arsenic (space group Cmce, orthorhombic), Zn_As center, 1 in 24 by DFT (r2SCAN) (remark: doubtful) => density of states within about 0.4 eV of the Fermi level 0.168 states/eV per atom
Pb2GeSn (space group Pmm2) by revTPSS => density of states within about 0.4 eV of the Fermi level 0.232 states/eV per atom
Cu2NiCo (space group P4mm, tetragonal), Au_Cu center (next to 8 Cu and 4 Ni), under -3.6% of biaxial strain in the (001) plane, 1 in 18 by DFT-PBEsol => density of states within about 0.4 eV of the Fermi level 0.795 states/eV per atom, spin polarisation near the Fermi level -47.49 %, net spin moment of the cell 17.97 μB, largest spin moment on one atom 1.521 μB
MoNbCN (space group P3m1, trigonal) by DFT (r2SCAN) => density of states within about 0.4 eV of the Fermi level 0.311 states/eV per atom
Ti2HfN3 (space group P-3m1, trigonal) by MS2 => density of states within about 0.4 eV of the Fermi level 0.371 states/eV per atom
ZrHf3N4 (space group Cmmm, orthorhombic), Hf_Zr^× center, under +0.75% of biaxial strain in the (001) plane ({110} on the underlying cubic axes), 32-atom cell by DFT-PBEsol => density of states within about 0.4 eV of the Fermi level 0.298 states/eV per atom
Zr3CN (space group R3c, rhombohedral), Se_N center, 1 in 6 by DFT-PBEsol => density of states within about 0.4 eV of the Fermi level 0.594 states/eV per atom
NbTaP2 (space group Cm, monoclinic) by optB88-vdW => density of states within about 0.4 eV of the Fermi level 0.235 states/eV per atom
ruthenium ditelluride (space group Pa-3, cubic), In_Ru center, 12.5% In by DFT-PBEsol => density of states within about 0.4 eV of the Fermi level 0.292 states/eV per atom
titanium (space group Fm-3m, cubic) by DFT-PBE => density of states within about 0.4 eV of the Fermi level 1.690 states/eV per atom, Drude plasma energy (mean over directions) 5.777 eV, resistivity times mean free path, ρλ (mean over directions) 5.491 10⁻¹⁶ Ω m² [expt.: Ti (P63/mmc): plasma energy = 2.52 eV (Drude fit by eye to infrared optical constants)]
Ca2Au2Pb (space group P4/mbm), Cd substituting for Pb, 1 in 6 by DFT (LDA) => density of states within about 0.4 eV of the Fermi level 0.437 states/eV per atom
Nb2GeSe (space group Imm2, orthorhombic) by DFT-PBE => density of states within about 0.4 eV of the Fermi level 0.317 states/eV per atom
SnGe7Si2 (space group Cm, monoclinic), P_Ge center (site 4 of 7), 1 in 21 by DFT-PBEsol => density of states within about 0.4 eV of the Fermi level 0.163 states/eV per atom
Si6Ge5Sn (space group P3m1), Co substituting for Si (site 3 of 6), 1 in 18 by DFT-PBEsol => density of states within about 0.4 eV of the Fermi level 0.172 states/eV per atom
GaAl2Mn6MgAs3 (space group P-6m2, hexagonal) by LAK => density of states within about 0.4 eV of the Fermi level 0.475 states/eV per atom, spin polarisation near the Fermi level -15.79 %, largest spin moment on one atom 2.691 μB
Pt2NbSi3 (space group Pmc21, orthorhombic), Nb_i^× center, 24-atom cell by DFT (LDA) => density of states within about 0.4 eV of the Fermi level 0.224 states/eV per atom
Co2NbTi (space group P4/mmm, tetragonal) by DFT-PBEsol => density of states within about 0.4 eV of the Fermi level 1.170 states/eV per atom, spin polarisation near the Fermi level 16.54 %, largest spin moment on one atom 1.035 μB
CoIr3 (space group Imm2) by DFT-PBE => density of states within about 0.4 eV of the Fermi level 1.135 states/eV per atom, spin polarisation near the Fermi level -7.52 %, largest spin moment on one atom 1.912 μB, Drude plasma energy (mean over directions) 5.939 eV, resistivity times mean free path, ρλ (mean over directions) 6.573 10⁻¹⁶ Ω m², energy of mixing from Co and Ir in the P63/mmc structure -38.17 meV/atom
iron diantimonide (space group I4/mcm, tetragonal), Cr_Fe center, 1 in 8 by DFT-PBEsol => density of states within about 0.4 eV of the Fermi level 0.802 states/eV per atom, spin polarisation near the Fermi level 5.52 %, net spin moment of the cell 0.574 μB, largest spin moment on one atom 1.912 μB
MAX-phase Ti2CGe by rSCAN => density of states within about 0.4 eV of the Fermi level 0.402 states/eV per atom
VNbMo2O10 (space group P4mm) by PW91 (remark: doubtful) => density of states within about 0.4 eV of the Fermi level 0.242 states/eV per atom, spin polarisation near the Fermi level -9.10 %
NiPtGe (space group Pmmn, orthorhombic), Cu_Ni center, 25% Cu by DFT (r2SCAN) => density of states within about 0.4 eV of the Fermi level 0.390 states/eV per atom
Sn2PbSi5 (space group Cm), P substituting for Pb, 1 in 4 by DFT-PBE => density of states within about 0.4 eV of the Fermi level 0.169 states/eV per atom
Ga3AlAs4 (space group Pm-3m, cubic), As_Al^× center, 32-atom cell by vdW-DF-C09 => density of states within about 0.4 eV of the Fermi level 0.482 states/eV per atom
WNbS3Se (space group P3m1, trigonal), V_S^× center (site 2 of 3), 24-atom cell by GFN1-xTB (tight binding) => density of states within about 0.4 eV of the Fermi level 0.533 states/eV per atom
RuTaN (space group P4/nmm, tetragonal), Ru_Ta^× center, 24-atom cell by MS2 => density of states within about 0.4 eV of the Fermi level 0.656 states/eV per atom
VSe2, sheet, under +1.5% of biaxial strain in its plane by RPBE (remark: not the ground state) => density of states within about 0.4 eV of the Fermi level 0.576 states/eV per atom, spin polarisation near the Fermi level 3.29 %, largest spin moment on one atom 0.680 μB
MnCrO4 (space group Cmmm, orthorhombic), Mn_Cr^× center, 24-atom cell by DFT-PBE => density of states within about 0.4 eV of the Fermi level 0.321 states/eV per atom, spin polarisation near the Fermi level -58.71 %, net spin moment of the cell 2.959 μB, largest spin moment on one atom 2.544 μB
Cd4Se3Te (space group P4/mmm, tetragonal), Sb_Te center, 1 in 4 by DFT (r2SCAN) => density of states within about 0.4 eV of the Fermi level 0.269 states/eV per atom
Ga3AsSb2 (space group P3m1, trigonal), V_Ga^× center (next to 4 Sb), 24-atom cell by DFT (LDA) (remark: doubtful) => density of states within about 0.4 eV of the Fermi level 0.298 states/eV per atom
VHf3Se8, As_Se center (next to 3 Hf) in a sheet, 12.5% As by DFT (r2SCAN) => density of states within about 0.4 eV of the Fermi level 0.363 states/eV per atom, spin polarisation near the Fermi level 37.77 %, net spin moment of the cell 1.01 μB, largest spin moment on one atom 1.349 μB
Si6CGe5 (space group P3m1), neutral Ge vacancy (site 1 of 5), 36-atom cell by DFT-PBE => density of states within about 0.4 eV of the Fermi level 0.217 states/eV per atom